Computed values

1. CoZrSi2 (cobalt zirconium silicide) (space group No. 31): LDA cell volume per atom 13.6 Å^3/atom
2. WRe7 (space group Pmmm): PBEsol DOS near EF (about ±0.2 eV) 0.804 states/eV per atom
3. γ-CuBr: HSE06 theoretical smallest direct gap 2.135 eV; vs lab value: band gap 2.94 eV (cubic, 293 K)
4. FeNiO2 (iron nickel oxide) (space group No. 156), -2.4% (0001) biaxial strain: PBE unit-cell edge length a 2.937 Å, unit-cell parameter c 15.26 Å, ρ_calc 6.405 g/cm³, mean nearest-neighbor separation 2.108 Å, minimum first-shell distance around Fe 2.104 Å, d_max from Fe to its first coordination shell 2.148 Å
5. Cu1 La1 O1 S1 (space group No. 129), +1.5% (110) biaxial strain: PBE+U electron effective mass m* 0.34 m_e
6. Mn2STe (space group P21/m): SevenNet-0 (machine-learned potential) cell volume per atom 20.5 Å^3/atom
7. Hf3SSe5 (space group R3), -1% biaxial strain in the (0001) plane: SCAN hole conductivity effective mass (directional harmonic mean) 0.279 m_e
8. Cu-Zr compound CuZr (space group No. 8), -2.4% (100) biaxial strain: MACE-MPA-0 (machine-learned potential) E(ε) − E(0) 4.693 meV/atom, mean in-plane stress σ∥ (positive = tensile) -1.891 GPa
9. C1 Ge1 (space group No. 156), (0001)-plane biaxial strain: -4.5%, cell clamped out of plane: r²SCAN (remark: without LO-TO splitting) highest optical phonon frequency at Γ 847 cm^-1
10. SnGe (space group P3m1), -1.2% uniaxial strain along [0001]: PBEsol (remark: doubtful) E(ε) − E(0) 1.180 meV/atom
11. YAlO3 (yttrium aluminum oxide) (space group No. 167), +0.75% (0001) biaxial strain: SevenNet-0+D3(BJ) (machine-learned potential) cell volume per atom 10.3 Å^3/atom; vs lab value: unstrained YAlO3 (P63/mmc): volume 12.34 Å³/atom (diffraction)
12. Fe-Pt-Pd-Ni compound FePtPdNi (space group No. 160), +2% (10-10) biaxial strain: PBEsol magnetic moment per atom 1.01 μB per atom
13. monoclinic HfO2 (space group P21/c): LDA theoretical E_gap 3.90 eV; vs lab value: band gap 5.9 eV
14. Ta3VO10 (space group Pm): HSE06 theoretical E_gap 3.02 eV
15. Co3Bi2P2 (cobalt bismuth phosphide) (space group No. 12): PBE theoretical E_gap 0.00 eV
16. Co-Cu compound Co3Cu (space group No. 65): PBEsol magnetic moment per atom 1.21 μB per atom